Calculated properties

VAu3 (space group Pm-3m, No. 221) by r2SCAN → mean atomic volume 17 Å³/atom
Zn3CdSe4 (space group Cm, No. 8) by r2SCAN → mean atomic volume 24 Å³/atom
Ba3FeTa2O9 (space group P-3m1, No. 164) by r2SCAN+rVV10 → mean atomic volume 14 Å³/atom
LiAl2B6 (space group P6/mmm, No. 191) by SCAN → mean atomic volume 8 Å³/atom
NiPt3S4 (space group Fmmm, No. 69) by SevenNet-l3i5 (machine-learned potential) → mean atomic volume 18 Å³/atom
C8H12O4 (space group P-1), at 2 GPa by PET-OMat-S+D3(BJ) (machine-learned potential) → mean atomic volume 7 Å³/atom; vs expt.: C8H12O4 (P-1) at ambient pressure: volume 8.83 Å³/atom (296 K, diffraction)
Lu2AsBi (space group P4/nmm, No. 129) by r2SCAN+SOC → mean atomic volume 30 Å³/atom
Hf2NbMo3 (space group R-3m, No. 166) by HSE06 → mean atomic volume 18 Å³/atom
Si2CN4 (space group Aea2, No. 41), +0.5% [010] uniaxial strain by PBEsol → mean atomic volume 13 Å³/atom
Ba2Ru3O8 (space group C2/m, No. 12), (001) biaxial strain, ε = -3.6% by MACE-MPA-0 (machine-learned potential) → mean atomic volume 15 Å³/atom
Ni4Cu3Zn (space group I4/mmm, No. 139), (100) biaxial strain, ε = -2.4% by r2SCAN → mean atomic volume 11 Å³/atom
spinel cadmium aluminate (space group Fd-3m, No. 227), pressure: 4 GPa by r2SCAN → mean atomic volume 10 Å³/atom
MgCu2TiS4 (space group I-4, No. 82) by HSE06 → mean atomic volume 20 Å³/atom
TaNi2Mo8 (space group C2/m, No. 12) by r2SCAN+rVV10 → mean atomic volume 15 Å³/atom
strontium stannate (space group R-3, No. 148) by PBEsol → mean atomic volume 15 Å³/atom; vs expt.: SrSnO3 (Pnma): volume 13.13 Å³/atom (diffraction)
In3BN2P2 (space group P3m1, No. 156), (0001) biaxial strain, ε = -3.6% by PET-OMAD-S (machine-learned potential) → mean atomic volume 16 Å³/atom
Nb6CoRh (space group P-4m2) by MACE-MPA-0 (machine-learned potential) → mean atomic volume 17 Å³/atom
PdGeS (space group Pca21, No. 29) by HSE06 → mean atomic volume 17 Å³/atom
TiBi2FeO6 (space group R-3), +1.5% biaxial strain in the (0001) plane by PET-OMat-S (machine-learned potential) → mean atomic volume 13 Å³/atom
Ca2BiI (space group P3m1, No. 156) by SCAN → mean atomic volume 40 Å³/atom
Be4FeSn (space group F-43m) by LAK → mean atomic volume 10 Å³/atom
Nb3WFe2 (space group P4/mmm, No. 123), spin-polarized, FM by r2SCAN → mean atomic volume 16 Å³/atom
TaRuCoAl (space group Pmmm) by PBEsol → mean atomic volume 14 Å³/atom
CaMgSc8Cd2Zn4 (space group P2/m, No. 10) by r2SCAN → mean atomic volume 21 Å³/atom
Ni4Co2AuIn3 (space group Pm, No. 6) by PBEsol → mean atomic volume 15 Å³/atom
V5Au7 (space group C2/m) by MACE-MPA-0 (machine-learned potential) → mean atomic volume 16 Å³/atom
tetrachlorosilane (space group I-43m, No. 217) by r2SCAN+D3(BJ) → mean atomic volume 33 Å³/atom
AlMo (space group C2/m, No. 12) by PBEsol+SOC → mean atomic volume 15 Å³/atom
MoAl2 (space group I4/mmm, No. 139) by HISS → mean atomic volume 15 Å³/atom
MgPb2ZnTe4 (space group Pmm2, No. 25) by r2SCAN → mean atomic volume 39 Å³/atom
Nd2MnIr2 (space group C2/m, No. 12) by PBEsol → mean atomic volume 20 Å³/atom
TiNiGe (space group P-62m, No. 189), (10-10) biaxial strain, ε = +0.8% by optPBE-vdW → mean atomic volume 14 Å³/atom